Simulation summary

Within the study of adsorption in HSE06 (starting from r2SCAN's structures), the monoclinic LiSr₂Zn₂GaN₄ (401) surface (C2/m, monoclinic) (remark: at this coverage) is found to have an Ead of H using HSE06 of -0.24 eV.
Within r²SCAN, rhombohedral Ni₆RuAl₅Si₃ (R3m, rhombohedral) is found to have a density ρ of 6.11 g cm⁻³, an energy relative to the most stable decomposition products of 69 meV atom⁻¹, an energy of cohesion of 4.97 eV/atom and a DOS at the Fermi level of 0.46 per eV per atom.
triclinic PbMn₂O₅ (P1̄, triclinic) was studied in r2SCAN+U+rVV10, where its magnetic moment equals 0.00 Bohr magnetons per atom.
Within r²SCAN, beta-SiB₃ is found to have an E_form of -0.04 eV/atom.
CsY3Te4 (R-3m) was studied in r2SCAN+rVV10, where its cell volume per atom equals 34.0 Å³/atom.
YbAl26B54 (P6/mmm) was studied in PBEsol, where its cell volume per atom equals 8.6 Å³/atom.
Within r²SCAN, tetragonal ThNTe (P4/nmm, tetragonal) is found to have an E_form of -1.54 eV/atom.
the orthorhombic Ti₃NbN₄ (010) surface (Cmmm, orthorhombic) was studied in r²SCAN, where its surface energy per unit area equals 1.48 J m⁻².
Within HSE06, tetragonal Ba₂TeCl₂ (I4/mmm, tetragonal) is found to have a calculated minimum direct band gap of 3.21 eV.
Within derived from HSE06, and from the study of doping limits (r2SCAN+rVV10, against HSE06's band edges), NbS₃-I is found to have an energy difference between the n-type and p-type doping limits of 1.40 eV.
trigonal NaLi₅Mg₂V₈B₁₈F₂ (P3m1, trigonal) was studied in r²SCAN, where its proportion of the equilibrium particle surface occupied by the dominant facet type equals 73 %, its elongation of the equilibrium morphology equals 1 and its sphericity (Wulff construction) equals 0.59.
Within HSE06, triclinic Bi₄O₇ (P1̄, triclinic) is found to have a calculated bandgap energy of 2.19 eV. In experiments on Bi4O7 (P-1), the band gap is 1.82 eV (powder, UV-vis diffuse reflectance).
Within r²SCAN, tetragonal Fe₁₃Ir₃ (P4/mmm, tetragonal) is found to have a bulk modulus of 206 GPa.
orthorhombic PdSi was studied in r2SCAN+rVV10, where its bulk modulus equals 169 GPa.
Oxygen in an interstitial position (Oᵢ) in hexagonal Hf₂In (P6₃/mmc, hexagonal) was studied in r²SCAN, where its E_bind (single O interstitial) equals 4.13 eV, its relaxation volume of one O interstitial equals 9.5 Å^3 and its total magnetic moment of the cell with one extra O atom relative to the pristine cell equals 0.00 Bohr magnetons.
the tetragonal MnFe₂Co (112) surface (I4/mmm, tetragonal) was studied in r²SCAN, where its surface energy per unit area equals 2.33 J m⁻².
Within r2SCAN+rVV10, SrLaMgFeO6 (R3) is found to have a density ρ of 5.91 g cm⁻³, an energy relative to the most stable decomposition products of -46 meV atom⁻¹ and an energy of cohesion of 5.79 eV/atom.
monoclinic InGa₃(BO₃)₄ (C2/c, monoclinic) was studied in G₀W₀@r2SCAN, where its calculated Eg (G0W0) equals 5.86 eV.
Within r²SCAN, Ba3Ti2O7 (I4/mmm) is found to have a magnetic moment of 0.00 Bohr magnetons per atom.
the tetragonal In₈As₇PS₃₂ (001) surface (P4̄, tetragonal) was studied in r2SCAN+rVV10, where its surface energy per unit area equals 0.42 J m⁻².
Within r²SCAN, the hexagonal Y₇CdGa₁₆ (101̄1) surface (P6/mmm, hexagonal) is found to have a surface energy per unit area of 1.01 J m⁻².
orthorhombic MgMoB₄ (Pbam, orthorhombic) was studied in r²SCAN, where its E_form equals -0.20 eV/atom.
La2SnSb2Te3 (P4/nmm) was studied in PBEsol, where its density ρ equals 7.04 g cm⁻³, its energy relative to the most stable decomposition products equals 2 meV atom⁻¹ and its DOS at the Fermi level equals 0.28 per eV per atom.
Within r²SCAN, the orthorhombic Pt₈Al (191) surface (Cmmm, orthorhombic) (remark: on (191), with the saddle 0.32 eV below the gas) is found to have a H₂O dissociation barrier starting from the gas-phase molecule at the r2SCAN level of 0.00 eV.